First-principles data

At the HSE06@PBE level, AgRbGeF6 in P3m1 (uniaxial strain ∥ [0001]: +1.6%, transverse dimensions constant) shows a computed smallest direct gap of 5.078 eV. At the DFT (r2SCAN) level, Al2Cd2InScO8 in Pm (at 3 GPa) shows a computed smallest direct gap of 2.130 eV. According to vdW-DF-cx, SnWS4 in P-6m2 (remark: doubtful: the gap is so narrow that the bands may be crossed or inverted) has a computed smallest direct gap of 1.230 eV. According to hybrid DFT (HSE06), Al2NP in R3m has a computed smallest direct gap of 0.295 eV. At the HSE06@PBE level, Pb2LiO6I in Fm-3m ((111) in-plane biaxial strain of +3%) shows a computed smallest direct gap of 3.849 eV. According to DFT (PBE), InP2N3 in Cm has a computed smallest direct gap of 0.660 eV. As measured, unstrained BaTiO3 (tetragonal, P4mm) has a smallest direct gap of 3.13 eV (single crystal, 298 K, from k^2 extrapolation, optical absorption edge). According to HSEsol, orthorhombic perovskite barium metatitanate ((010) in-plane biaxial strain of -1.5%) has a computed smallest direct gap of 4.250 eV. At the r²SCAN+rVV10 level, CdPbCs2Br6 in Pmm2 (-1.2% uniaxial strain parallel to [010]) shows a computed smallest direct gap of 2.323 eV. At the hybrid DFT (HSE06) level, tetragonal PbTiO3 in P4mm shows a computed smallest direct gap of 3.693 eV. As measured, SrTe (Fm-3m) has a smallest direct gap of 3.6 eV (optical spectroscopy). At the DFT (PBE) level, rock-salt SrTe in Fm-3m shows a computed smallest direct gap of 2.407 eV. According to DFT (PBEsol), LiC in Immm (under biaxial strain of +2.4% in the (001) plane, other dimensions fixed) has a computed smallest direct gap of 3.605 eV. At the rSCAN level, Sn2GeSiO8 in Pmmm shows a computed smallest direct gap of 2.033 eV.